Computed values

gamma-trisilicon tetranitride
functional: HSE
theoretical E_g (direct): 4.82 eV
expt.: band gap 5.05 eV

defect chalcopyrite HgIn2Te4 (space group I-4), on the r2SCAN+rVV10 structure
functional: G0W0@HSE06
theoretical band gap E_g: 1.57 eV
expt.: band gap 0.86 eV

α-trilithium borate
functional: r2SCANh
theoretical band gap E_g: 7.08 eV

beta-dimagnesium silicide, at the r²SCAN equilibrium geometry
functional: GGA-PBEsol
remark: on the structure from r²SCAN, of the electrons alone, at long wavelengths
index of refraction: 3.95
optical anisotropy Δn: 0.000
expt.: refractive index 4 (at 550 nm, approximate value)

CuAlTe2 (space group I-42d)
functional: vdW-DF2
theoretical band gap E_g: 0.57 eV
expt.: band gap 2.06 eV

cubic MgNi3C (space group Pm-3m)
functional: RPBE
longitudinal wave velocity v_l: 6.14 km s⁻¹
transverse speed of sound: 2.92 km s⁻¹
Debye temperature (Θ_D): 425 K
expt.: Debye temperature 280 K (cubic anti-perovskite)

half-Heusler TiNiSb
functional: PBE+D3
mean atomic volume: 16.9 A^3/atom
expt.: volume 16.87 Å³/atom (diffraction)

BaSO4 (space group Pnma)
functional: r2SCAN+D3
mean atomic volume: 14.3 A^3/atom
expt.: volume 14.45 Å³/atom (diffraction)

α-sodium iridate
functional: rev-vdW-DF2
remark: the same as without the splitting, since it is a metal in rev-vdW-DF2
top Γ-point phonon frequency ν_max with the long-range dipole-dipole (LO-TO) correction: 530 cm⁻¹

NbSbO4 (space group Pna21)
functional: HSE06, corrected for spin-orbit coupling
theoretical E_g (direct): 3.87 eV
expt.: band gap 3.1 eV (powder, diffuse reflectance)

Pb4V2O4(Se2O5)(SeO3)4 (space group Fdd2)
functional: AM05
lattice constant a: 12.177 Å
b: 25.802 Å
cell parameter along the c axis: 13.479 Å
expt.: a = 12.215, b = 25.029 Å (single crystal, 296 K, single-crystal X-ray diffraction, on the paper's own axes)

monoclinic Pb7Bi4Se13 (space group C2/m), geometry optimized at the r²SCAN+rVV10 level
functional: PBE0
theoretical band gap E_g: 1.52 eV
expt.: band gap 0.23 eV (diffuse reflectance)

cubic perovskite rubidium cobalt trifluoride
functional: r2SCAN0
remark: without LO-TO splitting
ω_max(Γ): 401 cm⁻¹
expt.: highest zone-centre phonon 372.6 cm⁻¹ (infrared reflectivity fit)

orthorhombic lanthanum scandium oxide (space group Pnma)
functional: r²SCAN
formation energy from the elements: -3.83 eV/atom

rhombohedral chromium sesquioxide (space group R-3c)
functional: r²SCAN
formation energy from the elements: -2.44 eV/atom
expt.: formation enthalpy -1139.7 kJ/mol, or -2.3624 eV/atom (298 K)

thorianite (thorium(IV) oxide)
functional: PET-MAD (a learned potential that was trained on r2SCAN), at its own relaxed structure and not DFT's
formation energy from the elements: -4.16 eV/atom
expt.: formation enthalpy -1226.4 kJ/mol (fluorite, 298 K, combustion calorimetry)